Calculations on Cs2MnI6 (Fm-3m) with r2SCAN yield a Curie temp. of 132 K, a spin-wave stiffness coefficient of 314 meV Å² and an A_ex of 1.1 pJ/m. With r2SCAN, we obtain for Sc4Sn (Imma) a Curie temp. of 296 K and a Curie–Weiss temperature of 591 K. Calculations on RbPbMn2I8 (P-3) with r2SCAN yield a Curie temp. of 155 K, a T_ord (mean field) of 183 K, a Curie–Weiss temperature of 183 K and an energy width of the spin-wave spectrum of 29 meV. With r2SCAN, we obtain for Sc5AlSb2 (I4/mcm) a Curie temp. of 345 K, a spin-wave stiffness coefficient of 505 meV Å² and an A_ex of 4.4 pJ/m. Calculations on ScNi2Si3 (I4/mmm) with r2SCAN yield a Curie temp. of 101 K. With r2SCAN, we obtain for CrRh5Pt2 (I4/mmm) a Curie temp. of 695 K, a T_ord (mean field) of 805 K, a Curie–Weiss temperature of 805 K and an energy width of the spin-wave spectrum of 241 meV. With r2SCAN, we obtain for YIn (Cmcm) a Curie temp. of 46 K, a spin-wave stiffness coefficient of 968 meV Å² and an A_ex of 1.4 pJ/m. Calculations on Y2NiGe2 (C2/m) with r2SCAN yield a Curie temp. of 143 K and an energy width of the spin-wave spectrum of 301 meV. With r²SCAN+U+rVV10, we obtain for CsTlWBr6 (P-31c) a Curie temp. of 7.6 K, a T_ord (mean field) of 9.6 K, a Curie–Weiss temperature of 9.6 K, an energy width of the spin-wave spectrum of 3.4 meV, a spin-wave stiffness coefficient of 25 meV Å² and an A_ex of 0.06 pJ/m. With r2SCAN, we obtain for Ba3ScTi2O8 (P-3m1) a Curie temp. of 74 K and an energy width of the spin-wave spectrum of 755 meV. With r2SCAN, we obtain for CaY3Mg4 (P4/mmm) a Curie temp. of 38 K, a T_ord (mean field) of 45 K, a Curie–Weiss temperature of 20 K and an energy width of the spin-wave spectrum of 148 meV. Calculations on Y2Ni9In (Cmmm) with r2SCAN yield a Curie temp. of 100 K. Calculations on La2Fe2O7 (Fd-3m) with r2SCAN yield a Curie temp. of 190 K, a T_ord (mean field) of 269 K, a Curie–Weiss temperature of 269 K, an energy width of the spin-wave spectrum of 54 meV, a spin-wave stiffness coefficient of 70 meV Å² and an A_ex of 1.6 pJ/m. Calculations on Sr4Nb3MoO12 (Im-3m) with r2SCAN yield a Curie temp. of 653 K, a T_ord (mean field) of 774 K and a Curie–Weiss temperature of 774 K. With r2SCAN, we obtain for Y6IrGe2 (P-62m) a Curie temp. of 111 K, a T_ord (mean field) of 156 K, a Curie–Weiss temperature of 156 K and an energy width of the spin-wave spectrum of 254 meV. With r2SCAN, we obtain for Nb6AlSn (Pm-3) a Curie temp. of 34 K, a T_ord (mean field) of 37 K, a Curie–Weiss temperature of 37 K and an energy width of the spin-wave spectrum of 114 meV. With r²SCAN+U, we obtain for Eu2MgH6 (P-3m1) a Curie temp. of 52 K, a T_ord (mean field) of 69 K, a Curie–Weiss temperature of 69 K, an energy width of the spin-wave spectrum of 8.3 meV, a spin-wave stiffness coefficient of 13 meV Å² and an A_ex of 0.71 pJ/m. As measured, it has a Curie temperature of 31.6 K. With r2SCAN, we obtain for Ni2IrSe4 (Imma) a Curie temp. of 161 K, a T_ord (mean field) of 244 K and a Curie–Weiss temperature of -276 K. With r2SCAN, we obtain for Ti5Ga2Ge (I4/mcm) a Curie temp. of 160 K, a T_ord (mean field) of 345 K, a Curie–Weiss temperature of 342 K, a spin-wave stiffness coefficient of 106 meV Å² and an A_ex of 1.4 pJ/m. Calculations on KEu4F10 (I4/m) with r²SCAN+U yield a Curie temp. of 8.9 K, a T_ord (mean field) of 12 K, a Curie–Weiss temperature of 12 K, an energy width of the spin-wave spectrum of 1.3 meV, a spin-wave stiffness coefficient of 2.7 meV Å² and an A_ex of 0.12 pJ/m. Calculations on AgMnO3 (Cmmm) with r2SCAN yield a Curie temp. of 331 K, a T_ord (mean field) of 378 K, a Curie–Weiss temperature of 378 K, an energy width of the spin-wave spectrum of 118 meV, a spin-wave stiffness coefficient of 439 meV Å² and an A_ex of 7.2 pJ/m. Calculations on ScVFe2 (P4/mmm) with r2SCAN yield a Curie temp. of 1580 K, a T_ord (mean field) of 2210 K, a Curie–Weiss temperature of -2490 K, an energy width of the spin-wave spectrum of 843 meV, a spin-wave stiffness coefficient of 2200 meV Å² and an A_ex of 28 pJ/m. Calculations on Sc6FeTe2 (P-62m) with r2SCAN yield a Curie temp. of 277 K. Calculations on BaVO3 (Pm-3m) with r2SCAN yield a Curie temp. of 266 K, a T_ord (mean field) of 656 K and an energy width of the spin-wave spectrum of 794 meV. With r2SCAN, we obtain for NbNi4Pt (F-43m) a Curie temp. of 61 K and an energy width of the spin-wave spectrum of 350 meV. With r2SCAN, we obtain for BaNiRuAs2 (I-4m2) a Curie temp. of 73 K, a T_ord (mean field) of 93 K, a Curie–Weiss temperature of 93 K, a spin-wave stiffness coefficient of 391 meV Å² and an A_ex of 0.80 pJ/m. With r2SCAN, we obtain for CuFeTeO6 (P4_2nm) a Curie temp. of 322 K, a spin-wave stiffness coefficient of 289 meV Å² and an A_ex of 3.7 pJ/m. Calculations on Cs3Na2LaF9 (P-3m1) with r2SCAN yield a Curie temp. of 63 K, a spin-wave stiffness coefficient of 153 meV Å² and an A_ex of 0.21 pJ/m. Calculations on Ti4Nb2In (C2/m) with r2SCAN yield a Curie temp. of 267 K, a T_ord (mean field) of 532 K, a Curie–Weiss temperature of 529 K and an energy width of the spin-wave spectrum of 643 meV. With r2SCAN, we obtain for Ti4Fe2Ga5 (P2/m) a Curie temp. of 241 K. With r2SCAN, we obtain for MgFeVO4 (P4_1) a Curie temp. of 258 K, a T_ord (mean field) of 414 K, a spin-wave stiffness coefficient of 202 meV Å² and an A_ex of 3.2 pJ/m. With r2SCAN, we obtain for Nb14WFe (P4/mmm) a Curie temp. of 253 K, a T_ord (mean field) of 314 K, a Curie–Weiss temperature of 314 K and an energy width of the spin-wave spectrum of 139 meV.